According to PBE+D3(BJ), gamma-GaSe in R3m (+1.5% biaxial strain in the (0001) plane) has a lowest q = 0 optical phonon frequency ν_opt (minus sign if imaginary) of 55.18 1/cm.
At the DFT-PBEsol level, TiTaNb2Co8 in #160 shows a volume of 12.1 Å³/atom.
At the PBE+rVV10L level, FeNbSe4 in #8 (biaxial ε_∥ = -0.5%, (100) plane) shows a total density of states (TDOS) at E_F of 0.335 states/eV per atom.
According to DFT-PBE, ordered Mg0.25Cd0.25Zn0.5O in #6 (biaxial ε_∥ = +0.8%, (001) plane) has an electron band mass of 0.17 mₑ.
According to DFT (LDA), zinc-blende GaSb has a Voigt–Reuss–Hill shear modulus of 33.37 GPa, an aggregate Young's modulus Y (VRH) of 83.45 GPa, an elastic constant C11 of 86.88 GPa, an elastic constant C12 of 40.12 GPa, an elastic constant C44 of 42.35 GPa and a Poisson's ratio (Hill) of 0.250. Experiment gives it a shear modulus of 35.4 GPa (zincblende, isotropic polycrystal average), a Young's modulus of 76 GPa (sphalerite), a C11 of 88.5 GPa (cubic, 298 K), a C12 of 40.4 GPa (cubic, 298 K), a C44 of 43.16 GPa (298 K, ultrasonic wave velocities) and a Poisson's ratio of 0.248 (isotropic average of measured elastic constants).
At the DFT-PBEsol level, LaRu3As2 in #191 shows a computed band gap E_g of 0.00 eV.
According to DFT (LDA), ordered In0.5Al0.5ScO3 in #146 (biaxial ε_∥ = +1.5%, (0001) plane) has a relative change in the (0001) interplanar spacing of -1.345 %.
At the EAM (force field) level, Fe7Co in #229 (biaxial ε_∥ = +1%, (001) plane) shows a volume of 11.7 Å³/atom.